* Ba2Sb (barium antimonide) (I4/mmm), -0.5% uniaxial strain along [110]: r2SCAN meta-GGA (remark: doubtful) mean density of states in a window of roughly ±0.2 eV centred on EF 0.463 states/eV per atom
* TiRuAl intermetallic (Cmcm): TM mean density of states in a window of roughly ±0.2 eV centred on EF 0.630 states/eV per atom
* Mg3Nd intermetallic (Fm-3m): HSE06 hybrid DFT mean density of states in a window of roughly ±0.2 eV centred on EF 1.677 states/eV per atom, spin polarization around the Fermi energy 63.10 %, maximum spin magnetic moment on a single atom 3.727 μ_B; vs experiment: ordered moment = 1.3 μB (DO3, for Nd, 2 K, neutron diffraction)
* ScGe2InSe5 (P3m1): HSE12s mean density of states in a window of roughly ±0.2 eV centred on EF 0.255 states/eV per atom
* SnCd3SSe3 (R3m), on the lattice of SnGe3SSe3: DFT-LDA mean density of states in a window of roughly ±0.2 eV centred on EF 0.138 states/eV per atom
* Hf3ScAg4 (I4mm): SOGGA11 mean density of states in a window of roughly ±0.2 eV centred on EF 0.694 states/eV per atom
* FeC2N2S2 (C2/m), -1.5% uniaxial strain along [100]: rVV10 (remark: not the ground state) mean density of states in a window of roughly ±0.2 eV centred on EF 0.421 states/eV per atom, spin polarization around the Fermi energy -92.65 %, maximum spin magnetic moment on a single atom 3.225 μ_B, E_strained − E_unstrained 1.348 meV atom⁻¹, stress along the uniaxial loading direction (positive for tension) -1.609 GPa; vs experiment: unstrained FeC2N2S2 (C2/m): ordered moment = 4.95 μB (for Fe, 10 K, neutron powder diffraction)
* W2GaC (P63/mmc): HSE06 hybrid DFT mean density of states in a window of roughly ±0.2 eV centred on EF 0.423 states/eV per atom
* Ti3C (titanium carbide) (Cmmm): GGA-PBEsol mean density of states in a window of roughly ±0.2 eV centred on EF 0.721 states/eV per atom, average electron speed at the Fermi level 2.808 10⁵ m/s, direction-averaged Drude plasma frequency 3.613 eV, direction-averaged ρλ 12.45 10⁻¹⁶ Ω m²
* NbVW2 intermetallic (Fm-3m): mBEEF mean density of states in a window of roughly ±0.2 eV centred on EF 0.657 states/eV per atom, average electron speed at the Fermi level 6.764 10⁵ m/s
* Ba2Ag3Ga intermetallic (Pmm2): HISS mean density of states in a window of roughly ±0.2 eV centred on EF 0.505 states/eV per atom
* Nb4CSb2P (P-3m1): r2SCAN meta-GGA mean density of states in a window of roughly ±0.2 eV centred on EF 0.515 states/eV per atom
* ReTiSSe3 (P3m1): BEEF-vdW mean density of states in a window of roughly ±0.2 eV centred on EF 0.647 states/eV per atom, spin polarization around the Fermi energy 41.73 %, maximum spin magnetic moment on a single atom 0.332 μ_B
* Ti5Ru intermetallic (Cmmm), +3% uniaxial strain along [100], other dimensions held: GGA-PBEsol mean density of states in a window of roughly ±0.2 eV centred on EF 1.298 states/eV per atom, E_strained − E_unstrained 9.779 meV atom⁻¹, stress along the uniaxial loading direction (positive for tension) 6.378 GPa
* ZrTiAg intermetallic (I4mm): WC mean density of states in a window of roughly ±0.2 eV centred on EF 0.742 states/eV per atom, average electron speed at the Fermi level 3.128 10⁵ m/s
* Ni5Al3 intermetallic (Cmmm): WC mean density of states in a window of roughly ±0.2 eV centred on EF 0.490 states/eV per atom
* In5N2AsSb2 (R3m): HISS mean density of states in a window of roughly ±0.2 eV centred on EF 0.126 states/eV per atom
* AlB2-type Ga2Ba (P6/mmm): GGA-PBEsol mean density of states in a window of roughly ±0.2 eV centred on EF 0.671 states/eV per atom, average electron speed at the Fermi level 3.006 10⁵ m/s
* HfZr3Cu2 (P4mm), on the lattice of HfZr3Au2: vdW-DF3-opt1 mean density of states in a window of roughly ±0.2 eV centred on EF 0.669 states/eV per atom
* Y6O (yttrium oxide) (P-31m), on the lattice of Sc6O: HSE06 hybrid DFT mean density of states in a window of roughly ±0.2 eV centred on EF 0.932 states/eV per atom
* Ge3Sn6C (R3m), at 1.5 GPa: GGA-PBEsol mean density of states in a window of roughly ±0.2 eV centred on EF 0.152 states/eV per atom
* LaPd2Si (lanthanum palladium silicide) (R-3m), on the lattice of LaPd2Ga: HSE06 hybrid DFT mean density of states in a window of roughly ±0.2 eV centred on EF 0.522 states/eV per atom, average electron speed at the Fermi level 5.787 10⁵ m/s
* Hf4PtZn (P4/mmm): LAK mean density of states in a window of roughly ±0.2 eV centred on EF 0.550 states/eV per atom
* YNiB2 (yttrium nickel boride) (Amm2), +2.25% uniaxial strain along [100], other dimensions held: DFT-LDA mean density of states in a window of roughly ±0.2 eV centred on EF 0.638 states/eV per atom, average electron speed at the Fermi level 2.586 10⁵ m/s